First-principles data

[PBE] SrHfO3 (strontium hafnate) [Cmcm, No. 63], uniaxial strain ε = -1% along [100]: effective mass of electrons = 0.59 m_0
[PBEsol+U] Cs3CoBr5 [I4/mcm, No. 140], opposite spins on successive (101) layers: net spin moment = 0.0 Bohr magnetons per atom
[PBE] SbFeO3 [R3m, No. 160]: effective mass of electrons = 3.16 m_0
[HSE06] ZnGeSi2O7 [C2, No. 5], at the lattice parameters of ZnSnSi2O7: calculated minimum direct band gap = 4.517 eV
[PBEsol] SnPbSeTe [P21/m, No. 11], -1.2% biaxial strain parallel to (100): average in-plane stress (tensile positive) = -1.099 GPa
[PBE] Sr2ZrTiO6 [P4/mmm, No. 123], at the lattice parameters of Ba2ZrTiO6: mean distance to the closest neighbouring atom = 2.192 Å, average distance from the Sr site to its 12 nearest neighbors = 2.929 Å
[PBEsol] HfTiO4 [C2], -1% biaxial strain in the (001) plane: cell parameter a = 5.432 Å, lattice parameter b = 5.439 Å, length of lattice vector c = 5.735 Å, calculated density = 6.443 g cm⁻³, mean distance to the closest neighbouring atom = 1.945 Å, shortest Ti nearest-neighbour distance = 1.909 Å [expt.: unstrained HfTiO4 (Pbcn): density = 7.21 g/cm³]
[PBE] HfZr3Si8 [Amm2, No. 38] (remark: doubtful: it includes the strain energy of another functional's geometry): enthalpy of formation = -0.6 eV per atom
[PBEsol] FeCo3 [Cmmm, No. 65], uniaxial strain ε = +2.25% along [001]: net spin moment = 1.8 Bohr magnetons per atom
[PBE] AlSc2N3 [P-3m1, No. 164]: calculated minimum direct band gap = 1.848 eV
[LDA] LaYSc2O6 [Cm, No. 8], -1% biaxial strain parallel to (001): average volume per atom = 13 A^3/atom
[LDA] beta-magnesium dichloride, +1% biaxial strain parallel to (0001): average volume per atom = 21 A^3/atom [expt.: unstrained MgCl2 (P-3m1): volume = 22.68 Å³/atom (diffraction)]
[r2SCAN] Hg2SSe [P3m1, No. 156], uniaxial strain ε = +2% along [0001]: strain-induced change in total energy = 2.077 meV atom⁻¹, tension-positive uniaxial stress = 1.243 GPa
[MACE-MPA-0 (machine-learned potential)] RhPt2Al [P3m1, No. 156], P = 10 GPa: average volume per atom = 14 A^3/atom
[GFN1-xTB (tight binding)] Al6PAs5 [Pm, No. 6], -4.5% biaxial strain parallel to (001): strain-induced change in total energy = 40.93 meV atom⁻¹, average in-plane stress (tensile positive) = -7.184 GPa
[PBEsol] Al2PAs [R3m, No. 160]: average volume per atom = 22 A^3/atom
[MACE-MPA-0 (machine-learned potential)] ZrSiCSn [Pmn21]: enthalpy of formation = 0.0 eV per atom
[PBE] La2PbS4 [I-42d, No. 122], uniaxial strain ε = -3% along [110]: cell parameter a = 8.805 Å, length of lattice vector c = 8.801 Å, calculated density = 5.978 g cm⁻³, mean distance to the closest neighbouring atom = 2.921 Å, shortest Pb nearest-neighbour distance = 2.972 Å, longest Pb bond length in the first coordination shell = 3.254 Å
[MACE-MPA-0 (machine-learned potential)] CdZnO2 [P3m1, No. 156], +1.5% biaxial strain parallel to (0001): strain-induced change in total energy = 2.857 meV atom⁻¹, average in-plane stress (tensile positive) = 2.056 GPa
[Stillinger-Weber (force field)] Hg2TeS [Cm, No. 8]: average volume per atom = 29 A^3/atom
[PBE] Na6CO [P-6m2, No. 187]: average volume per atom = 18 A^3/atom
[HSE06@PBE] CdHgS2 [Cm, No. 8]: calculated minimum direct band gap = 1.174 eV
[HSE06] Li2AgCl3 [Immm, No. 71]: calculated band gap Eg = 4.2 eV
[PET-MAD-S 1.6 (machine-learned potential)] anatase (titania), +1% biaxial strain parallel to (001): strain-induced change in total energy = 2.040 meV atom⁻¹, average in-plane stress (tensile positive) = 2.868 GPa